Computed values

When SnHfMoS6 (space group P3m1) (pressurized to 2 GPa) is calculated with HISS, the calculated electronic band gap is 0.00 eV.
When BaPdPb3 (space group I4mm) is calculated with HSE06, the calculated electronic band gap is 0.00 eV.
We ran LDA (VWN) on tetragonal PbO (sheared by +4.5% between the [100] and [001] axes) and found that its calculated electronic band gap is 1.19 eV. Measurements on unstrained PbO (tetragonal alpha-PbO, P4/nmm) find a band gap of 1.9 eV (optical measurement).
We ran r²SCAN on chalcopyrite AgAlS2 (pressurized to 2 GPa) and found that its calculated electronic band gap is 2.60 eV. When AgAlS2 (I-42d) at ambient pressure is measured, the band gap is 3.13 eV (single crystal, room-temperature gap).
We ran v2-sregTM on HfSn3Se8 (space group P-3m1) and found that its calculated electronic band gap is 0.36 eV.
When C4HAs5 (space group P21/c) is calculated with HSE06+D3(BJ), the calculated electronic band gap is 1.06 eV.
We ran evGW0@PBEsol on InAlAs2 (space group P3m1) and found that its calculated electronic band gap is 1.10 eV.
When SnZnSSe (space group P2/m) is calculated with AM05, the calculated electronic band gap is 0.00 eV.